DFT results

[r2SCAN] B1 indium nitride: κ_L along a at 300 K (BTE, r2SCAN) = 14.48 W/(m K), r2SCAN lattice thermal conductivity κ_L in the b direction at 300 K from the phonon Boltzmann equation = 14.48 W/(m K), lattice thermal conductivity κ_L in the c direction at 300 K from the phonon BTE with the r2SCAN functional = 14.48 W/(m K), MFP below which phonons contribute 50% of κ_lat at 300 K (r²SCAN, BTE) = 55.8 nm, mean κ_lat at 300 K with no phonon–isotope scattering (r2SCAN phonon BTE) = 14.50 W/(m K), four-phonon contribution to the total scattering rate of heat-carrying phonons at 300 K (BTE, r2SCAN) = 9.6 % [expt.: InN (P63mc): thermal conductivity 120 W/(m K) (295 K)]
[r2SCAN+rVV10] Cd3HgSe4 in P63mc: κ_L along a at 300 K (BTE, r2SCAN) = 1.10 W/(m K), r2SCAN lattice thermal conductivity κ_L in the b direction at 300 K from the phonon Boltzmann equation = 1.10 W/(m K), lattice thermal conductivity κ_L in the c direction at 300 K from the phonon BTE with the r2SCAN functional = 1.34 W/(m K), MFP below which phonons contribute 50% of κ_lat at 300 K (r²SCAN, BTE) = 9.1 nm, mean κ_lat at 300 K with no phonon–isotope scattering (r2SCAN phonon BTE) = 1.19 W/(m K), Γ_4ph/Γ_total of heat-carrying phonons (r2SCAN+vdW, 300 K) = 41 %
[r2SCAN] Cd5OS4 in I-4m2: κ_L along a at 300 K (BTE, r2SCAN) = 6.86 W/(m K), r2SCAN lattice thermal conductivity κ_L in the b direction at 300 K from the phonon Boltzmann equation = 6.86 W/(m K), lattice thermal conductivity κ_L in the c direction at 300 K from the phonon BTE with the r2SCAN functional = 4.38 W/(m K), MFP below which phonons contribute 50% of κ_lat at 300 K (r²SCAN, BTE) = 70.2 nm, mean κ_lat at 300 K with no phonon–isotope scattering (r2SCAN phonon BTE) = 6.19 W/(m K), four-phonon contribution to the total scattering rate of heat-carrying phonons at 300 K (BTE, r2SCAN) = 28.9 %
[r2SCAN+rVV10] BaSn19Sr3Zn4 in R3c: κ_L along a at 300 K (BTE, r2SCAN) = 0.50 W/(m K), r2SCAN lattice thermal conductivity κ_L in the b direction at 300 K from the phonon Boltzmann equation = 0.50 W/(m K), lattice thermal conductivity κ_L in the c direction at 300 K from the phonon BTE with the r2SCAN functional = 0.62 W/(m K), MFP below which phonons contribute 50% of κ_lat at 300 K (r²SCAN, BTE) = 36.1 nm, mean κ_lat at 300 K with no phonon–isotope scattering (r2SCAN phonon BTE) = 0.54 W/(m K), four-phonon contribution to the total scattering rate of heat-carrying phonons at 300 K (BTE, r2SCAN) = 8.0 %
[r2SCAN] HfWRe2N6 in Cmcm: κ_L along a at 300 K (BTE, r2SCAN) = 45.86 W/(m K), r2SCAN lattice thermal conductivity κ_L in the b direction at 300 K from the phonon Boltzmann equation = 41.69 W/(m K), lattice thermal conductivity κ_L in the c direction at 300 K from the phonon BTE with the r2SCAN functional = 11.00 W/(m K), MFP below which phonons contribute 50% of κ_lat at 300 K (r²SCAN, BTE) = 73.7 nm, mean κ_lat at 300 K with no phonon–isotope scattering (r2SCAN phonon BTE) = 34.17 W/(m K), four-phonon contribution to the total scattering rate of heat-carrying phonons at 300 K (BTE, r2SCAN) = 4.0 %
[r2SCAN+rVV10] AlAuSnTe4 in Imma (remark: without scattering by electrons; metallic, and in good metals electrons carry most of the heat; the lattice part leaves out scattering by electrons, so may be too high): κ_L along a at 300 K (BTE, r2SCAN) = 0.69 W/(m K), r2SCAN lattice thermal conductivity κ_L in the b direction at 300 K from the phonon Boltzmann equation = 0.88 W/(m K), lattice thermal conductivity κ_L in the c direction at 300 K from the phonon BTE with the r2SCAN functional = 0.39 W/(m K), mean κ_lat at 300 K with no phonon–isotope scattering (r2SCAN phonon BTE) = 0.65 W/(m K), largest principal value of the r2SCAN BTE lattice thermal conductivity tensor at 300 K = 0.88 W/(m K)
[r2SCAN] Al2S3 (aluminium sulfide) in Cc: κ_L along a at 300 K (BTE, r2SCAN) = 10.23 W/(m K), r2SCAN lattice thermal conductivity κ_L in the b direction at 300 K from the phonon Boltzmann equation = 8.22 W/(m K), lattice thermal conductivity κ_L in the c direction at 300 K from the phonon BTE with the r2SCAN functional = 13.08 W/(m K), MFP below which phonons contribute 50% of κ_lat at 300 K (r²SCAN, BTE) = 83.1 nm, mean κ_lat at 300 K with no phonon–isotope scattering (r2SCAN phonon BTE) = 10.03 W/(m K), four-phonon contribution to the total scattering rate of heat-carrying phonons at 300 K (BTE, r2SCAN) = 11.7 %
[r2SCAN+rVV10] Bi4Pb7Se2Te11 in C2/m: κ_L along a at 300 K (BTE, r2SCAN) = 0.43 W/(m K), r2SCAN lattice thermal conductivity κ_L in the b direction at 300 K from the phonon Boltzmann equation = 0.67 W/(m K), lattice thermal conductivity κ_L in the c direction at 300 K from the phonon BTE with the r2SCAN functional = 0.30 W/(m K), MFP below which phonons contribute 50% of κ_lat at 300 K (r²SCAN, BTE) = 3.7 nm, mean κ_lat at 300 K with no phonon–isotope scattering (r2SCAN phonon BTE) = 0.47 W/(m K), four-phonon contribution to the total scattering rate of heat-carrying phonons at 300 K (BTE, r2SCAN) = 18.0 %
[r2SCAN] Cd4SSe3 in P63mc: κ_L along a at 300 K (BTE, r2SCAN) = 6.71 W/(m K), r2SCAN lattice thermal conductivity κ_L in the b direction at 300 K from the phonon Boltzmann equation = 6.71 W/(m K), lattice thermal conductivity κ_L in the c direction at 300 K from the phonon BTE with the r2SCAN functional = 7.41 W/(m K), MFP below which phonons contribute 50% of κ_lat at 300 K (r²SCAN, BTE) = 277.9 nm, mean κ_lat at 300 K with no phonon–isotope scattering (r2SCAN phonon BTE) = 7.06 W/(m K), proportion of the scattering of heat-conducting phonons due to four-phonon processes at 300 K with the r²SCAN meta-GGA = 39 %
[r2SCAN] Pt2SSe in P-4m2: κ_L along a at 300 K (BTE, r2SCAN) = 51.63 W/(m K), r2SCAN lattice thermal conductivity κ_L in the b direction at 300 K from the phonon Boltzmann equation = 51.63 W/(m K), lattice thermal conductivity κ_L in the c direction at 300 K from the phonon BTE with the r2SCAN functional = 43.84 W/(m K), MFP below which phonons contribute 50% of κ_lat at 300 K (r²SCAN, BTE) = 222.7 nm, mean κ_lat at 300 K with no phonon–isotope scattering (r2SCAN phonon BTE) = 50.02 W/(m K), four-phonon contribution to the total scattering rate of heat-carrying phonons at 300 K (BTE, r2SCAN) = 8.8 %
[r2SCAN] IrO12Sc6 in R-3 (remark: without scattering by spins): κ_L along a at 300 K (BTE, r2SCAN) = 5.92 W/(m K), r2SCAN lattice thermal conductivity κ_L in the b direction at 300 K from the phonon Boltzmann equation = 5.92 W/(m K), lattice thermal conductivity κ_L in the c direction at 300 K from the phonon BTE with the r2SCAN functional = 7.72 W/(m K), mean κ_lat at 300 K with no phonon–isotope scattering (r2SCAN phonon BTE) = 6.52 W/(m K), largest principal value of the r2SCAN BTE lattice thermal conductivity tensor at 300 K = 7.72 W/(m K)
[r2SCAN] Mg2O8Pt3 in R-3m: κ_L along a at 300 K (BTE, r2SCAN) = 25.97 W/(m K), r2SCAN lattice thermal conductivity κ_L in the b direction at 300 K from the phonon Boltzmann equation = 25.97 W/(m K), lattice thermal conductivity κ_L in the c direction at 300 K from the phonon BTE with the r2SCAN functional = 11.73 W/(m K), MFP below which phonons contribute 50% of κ_lat at 300 K (r²SCAN, BTE) = 78.3 nm, mean κ_lat at 300 K with no phonon–isotope scattering (r2SCAN phonon BTE) = 21.38 W/(m K), four-phonon contribution to the total scattering rate of heat-carrying phonons at 300 K (BTE, r2SCAN) = 7.3 %
[r2SCAN+rVV10] Mg3VS4 in P-6m2 (remark: without scattering by spins): κ_L along a at 300 K (BTE, r2SCAN) = 8.69 W/(m K), r2SCAN lattice thermal conductivity κ_L in the b direction at 300 K from the phonon Boltzmann equation = 8.69 W/(m K), lattice thermal conductivity κ_L in the c direction at 300 K from the phonon BTE with the r2SCAN functional = 5.94 W/(m K), mean κ_lat at 300 K with no phonon–isotope scattering (r2SCAN phonon BTE) = 8.03 W/(m K), largest principal value of the r2SCAN BTE lattice thermal conductivity tensor at 300 K = 8.69 W/(m K)
[r2SCAN] GaLuO3 in R-3: κ_L along a at 300 K (BTE, r2SCAN) = 6.74 W/(m K), r2SCAN lattice thermal conductivity κ_L in the b direction at 300 K from the phonon Boltzmann equation = 6.74 W/(m K), lattice thermal conductivity κ_L in the c direction at 300 K from the phonon BTE with the r2SCAN functional = 7.31 W/(m K), MFP below which phonons contribute 50% of κ_lat at 300 K (r²SCAN, BTE) = 77.5 nm, mean κ_lat at 300 K with no phonon–isotope scattering (r2SCAN phonon BTE) = 6.94 W/(m K), four-phonon contribution to the total scattering rate of heat-carrying phonons at 300 K (BTE, r2SCAN) = 4.6 %
[r2SCAN] CdMg3S4 in P-43m: κ_L along a at 300 K (BTE, r2SCAN) = 12.69 W/(m K), r2SCAN lattice thermal conductivity κ_L in the b direction at 300 K from the phonon Boltzmann equation = 12.69 W/(m K), lattice thermal conductivity κ_L in the c direction at 300 K from the phonon BTE with the r2SCAN functional = 12.69 W/(m K), MFP below which phonons contribute 50% of κ_lat at 300 K (r²SCAN, BTE) = 87.6 nm, mean κ_lat at 300 K with no phonon–isotope scattering (r2SCAN phonon BTE) = 13.12 W/(m K), four-phonon contribution to the total scattering rate of heat-carrying phonons at 300 K (BTE, r2SCAN) = 11.7 %
[r2SCAN] MgMnO6Te in P312 (remark: without scattering by spins): κ_L along a at 300 K (BTE, r2SCAN) = 16.37 W/(m K), r2SCAN lattice thermal conductivity κ_L in the b direction at 300 K from the phonon Boltzmann equation = 16.37 W/(m K), lattice thermal conductivity κ_L in the c direction at 300 K from the phonon BTE with the r2SCAN functional = 6.65 W/(m K), mean κ_lat at 300 K with no phonon–isotope scattering (r2SCAN phonon BTE) = 13.46 W/(m K), largest principal value of the r2SCAN BTE lattice thermal conductivity tensor at 300 K = 16.37 W/(m K)
[r2SCAN] Al3O6Y in C2/c: κ_L along a at 300 K (BTE, r2SCAN) = 7.69 W/(m K), r2SCAN lattice thermal conductivity κ_L in the b direction at 300 K from the phonon Boltzmann equation = 7.42 W/(m K), lattice thermal conductivity κ_L in the c direction at 300 K from the phonon BTE with the r2SCAN functional = 9.58 W/(m K), MFP below which phonons contribute 50% of κ_lat at 300 K (r²SCAN, BTE) = 36.9 nm, mean κ_lat at 300 K with no phonon–isotope scattering (r2SCAN phonon BTE) = 8.31 W/(m K), four-phonon contribution to the total scattering rate of heat-carrying phonons at 300 K (BTE, r2SCAN) = 3.8 %
[r2SCAN+rVV10] As2Mg2Pb in P63/mmc: κ_L along a at 300 K (BTE, r2SCAN) = 0.86 W/(m K), r2SCAN lattice thermal conductivity κ_L in the b direction at 300 K from the phonon Boltzmann equation = 0.86 W/(m K), lattice thermal conductivity κ_L in the c direction at 300 K from the phonon BTE with the r2SCAN functional = 1.00 W/(m K), MFP below which phonons contribute 50% of κ_lat at 300 K (r²SCAN, BTE) = 6.5 nm, mean κ_lat at 300 K with no phonon–isotope scattering (r2SCAN phonon BTE) = 0.92 W/(m K), four-phonon contribution to the total scattering rate of heat-carrying phonons at 300 K (BTE, r2SCAN) = 17.0 %
[r2SCAN+rVV10] Bi2Cs5PSn in Pnma: κ_L along a at 300 K (BTE, r2SCAN) = 0.20 W/(m K), r2SCAN lattice thermal conductivity κ_L in the b direction at 300 K from the phonon Boltzmann equation = 0.23 W/(m K), lattice thermal conductivity κ_L in the c direction at 300 K from the phonon BTE with the r2SCAN functional = 0.16 W/(m K), MFP below which phonons contribute 50% of κ_lat at 300 K (r²SCAN, BTE) = 4.6 nm, mean κ_lat at 300 K with no phonon–isotope scattering (r2SCAN phonon BTE) = 0.20 W/(m K), four-phonon contribution to the total scattering rate of heat-carrying phonons at 300 K (BTE, r2SCAN) = 20.4 %
[r2SCAN] CdCu2GeS2Se2 in C2: κ_L along a at 300 K (BTE, r2SCAN) = 3.68 W/(m K), r2SCAN lattice thermal conductivity κ_L in the b direction at 300 K from the phonon Boltzmann equation = 3.74 W/(m K), lattice thermal conductivity κ_L in the c direction at 300 K from the phonon BTE with the r2SCAN functional = 3.95 W/(m K), MFP below which phonons contribute 50% of κ_lat at 300 K (r²SCAN, BTE) = 139.7 nm, mean κ_lat at 300 K with no phonon–isotope scattering (r2SCAN phonon BTE) = 3.77 W/(m K), four-phonon contribution to the total scattering rate of heat-carrying phonons at 300 K (BTE, r2SCAN) = 13.7 %
[r2SCAN] CdCu4O8Zn in F-43m (remark: without scattering by spins): κ_L along a at 300 K (BTE, r2SCAN) = 11.50 W/(m K), r2SCAN lattice thermal conductivity κ_L in the b direction at 300 K from the phonon Boltzmann equation = 11.50 W/(m K), lattice thermal conductivity κ_L in the c direction at 300 K from the phonon BTE with the r2SCAN functional = 11.50 W/(m K), mean κ_lat at 300 K with no phonon–isotope scattering (r2SCAN phonon BTE) = 11.75 W/(m K), largest principal value of the r2SCAN BTE lattice thermal conductivity tensor at 300 K = 11.50 W/(m K)
[r2SCAN+rVV10] Al6Sb4Te3 in Imm2: κ_L along a at 300 K (BTE, r2SCAN) = 13.33 W/(m K), r2SCAN lattice thermal conductivity κ_L in the b direction at 300 K from the phonon Boltzmann equation = 5.06 W/(m K), lattice thermal conductivity κ_L in the c direction at 300 K from the phonon BTE with the r2SCAN functional = 7.67 W/(m K), MFP below which phonons contribute 50% of κ_lat at 300 K (r²SCAN, BTE) = 60.6 nm, mean κ_lat at 300 K with no phonon–isotope scattering (r2SCAN phonon BTE) = 9.02 W/(m K), four-phonon contribution to the total scattering rate of heat-carrying phonons at 300 K (BTE, r2SCAN) = 18.0 %
[r2SCAN] Ge2IrPtTaTi in Pmc21 (remark: without scattering by electrons; metallic, and in good metals electrons carry most of the heat; the lattice part leaves out scattering by electrons, so may be too high): κ_L along a at 300 K (BTE, r2SCAN) = 4.92 W/(m K), r2SCAN lattice thermal conductivity κ_L in the b direction at 300 K from the phonon Boltzmann equation = 4.91 W/(m K), lattice thermal conductivity κ_L in the c direction at 300 K from the phonon BTE with the r2SCAN functional = 5.35 W/(m K), mean κ_lat at 300 K with no phonon–isotope scattering (r2SCAN phonon BTE) = 5.10 W/(m K), largest principal value of the r2SCAN BTE lattice thermal conductivity tensor at 300 K = 5.35 W/(m K)
[r2SCAN] LuMg6NaS8 in R3m: κ_L along a at 300 K (BTE, r2SCAN) = 11.01 W/(m K), r2SCAN lattice thermal conductivity κ_L in the b direction at 300 K from the phonon Boltzmann equation = 11.01 W/(m K), lattice thermal conductivity κ_L in the c direction at 300 K from the phonon BTE with the r2SCAN functional = 1.86 W/(m K), MFP below which phonons contribute 50% of κ_lat at 300 K (r²SCAN, BTE) = 27.4 nm, mean κ_lat at 300 K with no phonon–isotope scattering (r2SCAN phonon BTE) = 8.22 W/(m K), four-phonon contribution to the total scattering rate of heat-carrying phonons at 300 K (BTE, r2SCAN) = 15.6 %
[r2SCAN] Cd3Sb2O8 in C2/m: κ_L along a at 300 K (BTE, r2SCAN) = 4.61 W/(m K), r2SCAN lattice thermal conductivity κ_L in the b direction at 300 K from the phonon Boltzmann equation = 8.15 W/(m K), lattice thermal conductivity κ_L in the c direction at 300 K from the phonon BTE with the r2SCAN functional = 6.84 W/(m K), MFP below which phonons contribute 50% of κ_lat at 300 K (r²SCAN, BTE) = 41.3 nm, mean κ_lat at 300 K with no phonon–isotope scattering (r2SCAN phonon BTE) = 6.63 W/(m K), four-phonon contribution to the total scattering rate of heat-carrying phonons at 300 K (BTE, r2SCAN) = 6.1 %
[r2SCAN+rVV10] BeTe (beryllium telluride) in P63mc: κ_L along a at 300 K (BTE, r2SCAN) = 62.94 W/(m K), r2SCAN lattice thermal conductivity κ_L in the b direction at 300 K from the phonon Boltzmann equation = 62.94 W/(m K), lattice thermal conductivity κ_L in the c direction at 300 K from the phonon BTE with the r2SCAN functional = 47.22 W/(m K), MFP below which phonons contribute 50% of κ_lat at 300 K (r²SCAN, BTE) = 147.3 nm, mean κ_lat at 300 K with no phonon–isotope scattering (r2SCAN phonon BTE) = 110.43 W/(m K), four-phonon contribution to the total scattering rate of heat-carrying phonons at 300 K (BTE, r2SCAN) = 10.3 %
[r2SCAN] AlF6Ga in R32: κ_L along a at 300 K (BTE, r2SCAN) = 8.04 W/(m K), r2SCAN lattice thermal conductivity κ_L in the b direction at 300 K from the phonon Boltzmann equation = 8.04 W/(m K), lattice thermal conductivity κ_L in the c direction at 300 K from the phonon BTE with the r2SCAN functional = 10.83 W/(m K), MFP below which phonons contribute 50% of κ_lat at 300 K (r²SCAN, BTE) = 33.1 nm, mean κ_lat at 300 K with no phonon–isotope scattering (r2SCAN phonon BTE) = 8.98 W/(m K), four-phonon contribution to the total scattering rate of heat-carrying phonons at 300 K (BTE, r2SCAN) = 6.0 %
[r2SCAN] Al4GeO8 in C2/m: κ_L along a at 300 K (BTE, r2SCAN) = 16.32 W/(m K), r2SCAN lattice thermal conductivity κ_L in the b direction at 300 K from the phonon Boltzmann equation = 41.28 W/(m K), lattice thermal conductivity κ_L in the c direction at 300 K from the phonon BTE with the r2SCAN functional = 20.19 W/(m K), MFP below which phonons contribute 50% of κ_lat at 300 K (r²SCAN, BTE) = 50.8 nm, mean κ_lat at 300 K with no phonon–isotope scattering (r2SCAN phonon BTE) = 27.30 W/(m K), four-phonon contribution to the total scattering rate of heat-carrying phonons at 300 K (BTE, r2SCAN) = 2.7 %
[r2SCAN+rVV10] Cd4MgS5 in I-4: κ_L along a at 300 K (BTE, r2SCAN) = 7.32 W/(m K), r2SCAN lattice thermal conductivity κ_L in the b direction at 300 K from the phonon Boltzmann equation = 7.32 W/(m K), lattice thermal conductivity κ_L in the c direction at 300 K from the phonon BTE with the r2SCAN functional = 5.81 W/(m K), MFP below which phonons contribute 50% of κ_lat at 300 K (r²SCAN, BTE) = 188.5 nm, mean κ_lat at 300 K with no phonon–isotope scattering (r2SCAN phonon BTE) = 6.95 W/(m K), four-phonon contribution to the total scattering rate of heat-carrying phonons at 300 K (BTE, r2SCAN) = 21.7 %
[r2SCAN+rVV10] stibnite antimony sulfide in Pnma: κ_L along a at 300 K (BTE, r2SCAN) = 0.56 W/(m K), r2SCAN lattice thermal conductivity κ_L in the b direction at 300 K from the phonon Boltzmann equation = 2.64 W/(m K), lattice thermal conductivity κ_L in the c direction at 300 K from the phonon BTE with the r2SCAN functional = 0.86 W/(m K), MFP below which phonons contribute 50% of κ_lat at 300 K (r²SCAN, BTE) = 12.8 nm, mean κ_lat at 300 K with no phonon–isotope scattering (r2SCAN phonon BTE) = 1.36 W/(m K), four-phonon contribution to the total scattering rate of heat-carrying phonons at 300 K (BTE, r2SCAN) = 15.0 % [expt.: thermal conductivity 1.3 W/(m K) (300 K)]
[r2SCAN] ZrSn2O6 in P-31m: κ_L along a at 300 K (BTE, r2SCAN) = 17.68 W/(m K), r2SCAN lattice thermal conductivity κ_L in the b direction at 300 K from the phonon Boltzmann equation = 17.68 W/(m K), lattice thermal conductivity κ_L in the c direction at 300 K from the phonon BTE with the r2SCAN functional = 15.59 W/(m K), MFP below which phonons contribute 50% of κ_lat at 300 K (r²SCAN, BTE) = 76.2 nm, mean κ_lat at 300 K with no phonon–isotope scattering (r2SCAN phonon BTE) = 17.45 W/(m K), four-phonon contribution to the total scattering rate of heat-carrying phonons at 300 K (BTE, r2SCAN) = 2.4 %
[r2SCAN] Cd3Zn17O20 in Pm: κ_L along a at 300 K (BTE, r2SCAN) = 9.55 W/(m K), r2SCAN lattice thermal conductivity κ_L in the b direction at 300 K from the phonon Boltzmann equation = 9.87 W/(m K), lattice thermal conductivity κ_L in the c direction at 300 K from the phonon BTE with the r2SCAN functional = 13.93 W/(m K), MFP below which phonons contribute 50% of κ_lat at 300 K (r²SCAN, BTE) = 76.3 nm, mean κ_lat at 300 K with no phonon–isotope scattering (r2SCAN phonon BTE) = 11.74 W/(m K), four-phonon contribution to the total scattering rate of heat-carrying phonons at 300 K (BTE, r2SCAN) = 10.5 %